Crystal	Symmetry	Case	Theory	Magnetic moment [μ_B/atom]	measured
Ni2Co5Cu	Cmmm	-	DFT-r2SCAN	1.32	-
Pt2Co7Y3	R-3m	-	DFT-r2SCAN	0.82	-
Co5Ru	Cmmm	-	DFT-r2SCAN	1.82	-
TiAl3-type Pd3V	-	-	DFT-HSE06	0.29	-
Cu3Cr	I4/mmm	on the lattice of CrAu3	DFT (LDA)	0.00	-
Mn5Ba5O13	P4/m	on the lattice of Sr5Mn5O13	DFT-PBEsol	0.83	-
Fe2Hf	Fd-3m	spins up-up-down-down	DFT-r2SCAN	0.00	Fe2Hf (Fd-3m): net moment 1.12 μB/atom (at 4.2 K)
Ag2FeSiS4	Pc	spins up-down-up-down	DFT-r2SCAN	0.00	-